Calculated properties

DFT-LDA gives trigonal Be1 Ca1 S4 Zn2 in P3m1 an electron effective mass of 0.28 electron masses.
GGA-PBEsol predicts that monoclinic lithium peroxide (LiO) in C2/m (at 1.5 gigapascals) has a volume of 8.7 Å³ per atom. As measured, LiO (P63/mmc) at ambient pressure has a volume of 8.37 Å³/atom (diffraction).
HSE12s gives orthorhombic In9 Mo2 Nb1 in Fmmm a volume of 20.3 Å³ per atom.
DFT-LDA predicts that tetragonal thorium nitride bromide (ThNBr) in P4/nmm (under biaxial strain of -0.5% in the (001) plane) (remark: doubtful: it relaxed to a cell whose proportions differ from the given one's by over 8%) has an energy relative to the unstrained cell of 0.533 meV/atom and a mean in-plane stress, positive in tension of -0.850 GPa.